ordered Cr4Al0.5In0.5 (space group P-1) by HISS (remark: not the ground state; doubtful) → average DOS within approximately ±0.4 eV of the Fermi level 0.372 states/eV per atom
La3Y2LuSb3As3 (space group Cm) by GGA-PBEsol → average DOS within approximately ±0.4 eV of the Fermi level 0.194 states/eV per atom, Hill-averaged shear modulus GH 38.34 GPa, VRH-averaged elastic modulus E 96.90 GPa, Poisson's ratio from the Hill-averaged bulk and shear moduli 0.264, vL (polycrystal) 4.228 km s⁻¹, isotropic aggregate VS 2.396 km s⁻¹
AlGa3Sb2Bi2 (space group Fmm2) by MS0 → average DOS within approximately ±0.4 eV of the Fermi level 0.053 states/eV per atom, E_mix (ref. Ga2SbBi and Al2SbBi, both P-4m2) 6.646 meV/atom
bismuth sulfide (Bi4S3) (space group R-3m) by DFT-LDA → average DOS within approximately ±0.4 eV of the Fermi level 0.158 states/eV per atom
tantalum hafnium niobium carbide (Ta2HfNbC2) (space group P-1) by GGA-PBEsol → average DOS within approximately ±0.4 eV of the Fermi level 0.422 states/eV per atom, Hill-averaged shear modulus GH 95.68 GPa, VRH-averaged elastic modulus E 251.4 GPa, Γ-point frequency of the computational cell's topmost phonon branch 687.6 cm^-1, E_mix (ref. TaNbC and TaHfC, both C2/m) -4.697 meV/atom, Poisson's ratio from the Hill-averaged bulk and shear moduli 0.314
sodium europium bismuth sulfide (Na3EuBi2S6) (space group C2/m) by GGA-PBEsol → average DOS within approximately ±0.4 eV of the Fermi level 0.773 states/eV per atom, spin polarisation in the vicinity of the Fermi level 76.75 %, Hill-averaged shear modulus GH 24.09 GPa, VRH-averaged elastic modulus E 60.84 GPa, maximum spin magnetic moment on a single atom 6.384 Bohr magnetons, E_mix (ref. NaEuS2 and NaBiS2, both R-3m) 6.319 meV/atom
Ba2La2AsP (space group Imma) by GGA-PBEsol → average DOS within approximately ±0.4 eV of the Fermi level 1.029 states/eV per atom
V2RhPt (space group P4/mmm) by DFT-LDA → average DOS within approximately ±0.4 eV of the Fermi level 0.924 states/eV per atom
Ga3Al4P6Bi (space group R3m) by HSE → average DOS within approximately ±0.4 eV of the Fermi level 0.075 states/eV per atom
hafnium tantalum nickel silicide (HfTaNi4Si4) (space group Cmmm) by HSEsol → average DOS within approximately ±0.4 eV of the Fermi level 0.344 states/eV per atom, Hill-averaged shear modulus GH 88.33 GPa, VRH-averaged elastic modulus E 233.0 GPa, Γ-point frequency of the computational cell's topmost phonon branch 547.5 cm^-1, E_mix (ref. HfNi2Si2 and TaNi2Si2, both I4/mmm) 9.337 meV/atom, Poisson's ratio from the Hill-averaged bulk and shear moduli 0.319
Sc4Ga5Si3 (space group Cm) by r²SCAN → average DOS within approximately ±0.4 eV of the Fermi level 0.507 states/eV per atom, Γ-point frequency of the computational cell's topmost phonon branch 326.3 cm^-1
FeBe3 (space group P4/mmm), +1.6% uniaxial strain along [110] by GGA-PBEsol (remark: not the ground state) → average DOS within approximately ±0.4 eV of the Fermi level 0.540 states/eV per atom, Γ-point frequency of the computational cell's topmost phonon branch 598.0 cm^-1, maximum spin magnetic moment on a single atom 1.065 Bohr magnetons, strain energy 1.795 meV/atom, applied uniaxial stress (σ > 0 for tension) 3.680 GPa
intermetallic ZrPdLi (space group Fmm2) by HISS → average DOS within approximately ±0.4 eV of the Fermi level 0.412 states/eV per atom
Zn3CuO4 (space group Pm-3m) by HSE06+D3(BJ) → average DOS within approximately ±0.4 eV of the Fermi level 0.143 states/eV per atom, Hill-averaged shear modulus GH 63.16 GPa, VRH-averaged elastic modulus E 171.7 GPa, Γ-point frequency of the computational cell's topmost phonon branch 499.5 cm^-1, Poisson's ratio from the Hill-averaged bulk and shear moduli 0.359, vL (polycrystal) 6.333 km s⁻¹
Zr4PdAg (space group P4/mmm) by GGA-PBEsol → average DOS within approximately ±0.4 eV of the Fermi level 0.638 states/eV per atom
Ge7Sb (space group R3m) by r²SCAN (remark: doubtful) → average DOS within approximately ±0.4 eV of the Fermi level 0.582 states/eV per atom
intermetallic VAu4 (space group C2/m) by HISS → average DOS within approximately ±0.4 eV of the Fermi level 0.233 states/eV per atom, maximum spin magnetic moment on a single atom 2.649 Bohr magnetons [experiment: VAu4 (I4/m): ordered moment = 1 μB (for V, pulsed-field magnetization)]
strontium calcium ruthenium nitride (Sr3CaRuN4) (space group P1) by AM05 → average DOS within approximately ±0.4 eV of the Fermi level 0.444 states/eV per atom
Ba10InGa (space group I4/mmm) by r²SCAN → average DOS within approximately ±0.4 eV of the Fermi level 1.361 states/eV per atom, Γ-point frequency of the computational cell's topmost phonon branch 101.6 cm^-1, E_mix (ref. Ba5Ga and Ba5In, both P4/mmm) 4.204 meV/atom
TaTi2AlB8 (space group P6/mmm) by r²SCAN → average DOS within approximately ±0.4 eV of the Fermi level 0.201 states/eV per atom
ZrTa3Si4Te4 (space group I4mm), +2.4% biaxial strain in the (001) plane by GAM → average DOS within approximately ±0.4 eV of the Fermi level 0.401 states/eV per atom
intermetallic MgScAg4 (space group F-43m) by r2SCAN-L → average DOS within approximately ±0.4 eV of the Fermi level 0.537 states/eV per atom
intermetallic Pd6CuAu2Zn3 (space group Cmmm) by r2SCAN+SOC → average DOS within approximately ±0.4 eV of the Fermi level 0.264 states/eV per atom
Pt5Se6Te4 (space group P3m1), +0.75% uniaxial strain along [11-20] by r2SCAN+SOC → average DOS within approximately ±0.4 eV of the Fermi level 0.316 states/eV per atom
vanadium niobium nitride (VNb5N6) (space group R32) by SCAN → average DOS within approximately ±0.4 eV of the Fermi level 0.151 states/eV per atom
WNbS2Se2 (space group Cm) by r2SCAN+rVV10 → average DOS within approximately ±0.4 eV of the Fermi level 0.383 states/eV per atom
V (space group Pm-3n) by r²SCAN → average DOS within approximately ±0.4 eV of the Fermi level 1.274 states/eV per atom, Γ-point frequency of the computational cell's topmost phonon branch 333.0 cm^-1
hafnium scandium titanium arsenide (Hf3ScTi4As4) (space group I4mm), on the lattice of Hf3ScTi4P4 by r2SCAN+SOC → average DOS within approximately ±0.4 eV of the Fermi level 0.498 states/eV per atom
calcium indium oxide (Ca3InO) (space group Pm-3m) by HSE → average DOS within approximately ±0.4 eV of the Fermi level 0.448 states/eV per atom
B5Al2P4As3 (space group R3m) by HSE → average DOS within approximately ±0.4 eV of the Fermi level 0.065 states/eV per atom
intermetallic TaWPd6 (space group Cmmm) by r²SCAN → average DOS within approximately ±0.4 eV of the Fermi level 0.475 states/eV per atom, Γ-point frequency of the computational cell's topmost phonon branch 238.2 cm^-1, E_mix (ref. TaPd3 and WPd3, both I4/mmm) -5.953 meV/atom
AgAuAl2 (space group P4mm) by GAM (remark: doubtful: it relaxed to a cell whose proportions differ from the given one's by over 8%) → average DOS within approximately ±0.4 eV of the Fermi level 0.258 states/eV per atom, E_mix (ref. AuAl and AgAl, both P4/nmm) -3.154 meV/atom